Calculations on monoclinic Rh1 Sb3 Zn3 (space group P2₁/m, #11) with r2SCAN+rVV10 yield an average volume per atom of 19.7 Å^3/atom. Calculations on cubic Ba2 Mg1 Mo1 O6 (space group Fm-3m, #225) with r2SCAN meta-GGA yield a theoretical energy gap of 2.50 eV. When it is measured, the band gap is 2.7 eV (powder, diffuse reflectance). Calculations on cubic Fe7 Si1 (space group Pm-3, #200) with r2SCAN meta-GGA yield a shear modulus μ of 84 GPa and an elastic modulus (E) of 212 GPa. Calculations on monoclinic S1 Sc2 Te2 (space group C2/m, #12) with r2SCAN+rVV10 yield a theoretical energy gap of 0.32 eV. With r2SCAN+rVV10, we obtain for monoclinic F7 La1 Ru1 (space group P2₁/c, #14) an average volume per atom of 14.0 Å^3/atom. With r2SCAN meta-GGA, we obtain for monoclinic B4 Co8 Ir3 Mn1 (space group Pm, #6) a net magnetization of 1.01 Bohr magnetons per atom. Calculations on BaCl2 (space group R-3m) with r2SCAN+rVV10 yield a shear modulus μ of 6 GPa and an elastic modulus (E) of 16 GPa. With r2SCAN+rVV10, we obtain for CoFeSe3 (space group C2/m) an average volume per atom of 18.6 Å^3/atom.